First-principles data

## NaLiSe2 in P-6m2
r²SCAN results
average volume per atom: 22.6 Å3/atom

## h-boron nitride
LDA results
average volume per atom: 8.6 Å3/atom
experimental value: volume 9.04 Å³/atom (diffraction)

## AlB₅P₆ in Amm2, No. 38
GFN1-xTB (tight binding) results
average volume per atom: 18.2 Å3/atom

## BaSrTi2O6 in Fm-3m, -3% biaxial strain in the (001) plane
PBE results
average volume per atom: 12.2 Å3/atom